Benchmark for CaC2-type LuC2 (I4/mmm)

Lattice constant c: calculated: SCAN 6.011 Å; PBE0 6.024 Å; r²SCAN 6.033 Å; MS2 6.016 Å; revPBE+D3 6.01 Å; PBE+D3 6.012 Å; GGA-PBE 6.044 Å; DFT-LDA 5.948 Å; B3LYP 6.055 Å; vdW-DF-cx 6.014 Å; r²SCANh 6.017 Å; HSE 6.027 Å; optB88-vdW 6.041 Å; GGA-PBEsol 5.993 Å | lab: 5.964 Å (diffraction)
Formation energy: calculated: HSE06+D3 -0.219 eV/atom; rVV10 -0.203 eV/atom; BLYP -0.226 eV/atom; optB86b-vdW -0.253 eV/atom; HSEsol -0.197 eV/atom; DFT-LDA -0.183 eV/atom; HSE -0.172 eV/atom; r²SCAN -0.312 eV/atom; GGA-PBEsol -0.172 eV/atom; RPA, on the r²SCAN structure -0.22 eV/atom; PET-OMat (a learned potential that was trained on PBE), at its own relaxed structure and not DFT's -0.199 eV/atom; GGA-PBE -0.146 eV/atom; RPBE -0.117 eV/atom; PBE0 -0.164 eV/atom | lab: -117 kJ/mol, or -0.404 eV/atom (formation enthalpy, 298 K)
Density: calculated: GGA-PBE 8.58 g/cm³; r²SCAN+rVV10 8.77 g/cm³; r²SCANh 8.64 g/cm³; GGA-PBEsol 8.948 g/cm³; r²SCAN 8.67 g/cm³ | lab: 8.728 g/cm³ (X-ray)
Band gap: calculated: AM05+SOC 0.00 eV; r²SCAN 0.00 eV; r²SCANh 0.00 eV; DFT-LDA 0.00 eV; GGA-PBE 0.00 eV; vdW-DF-cx 0.00 eV; optB88-vdW 0.00 eV; r²SCAN+rVV10 0.00 eV; GGA-PBEsol 0.00 eV; revPBE+D3(BJ) 0.00 eV | lab: 0 eV (a metal, no gap)
Lattice constant a: calculated: GGA-PBEsol 3.51 Å; LAK 3.596 Å; r²SCAN+D3 3.54 Å; DFT-LDA 3.47 Å; r²SCAN+rVV10 3.541 Å; optB86b-vdW 3.541 Å; revPBE 3.602 Å; BEEF-vdW 3.595 Å; PBE+D3 3.533 Å; BLYP 3.645 Å; HSE 3.576 Å; r²SCAN 3.566 Å; GGA-PBE 3.571 Å; PBE0 3.576 Å | lab: 3.563 Å (diffraction)
Superconducting temperature: calculated: r²SCAN, by Allen and Dynes formula 4.3 K; r²SCAN, by McMillan's formula 4.2 K; r²SCAN 3.3 K | lab: 3.33 K; 3.3 K (CaC2 type)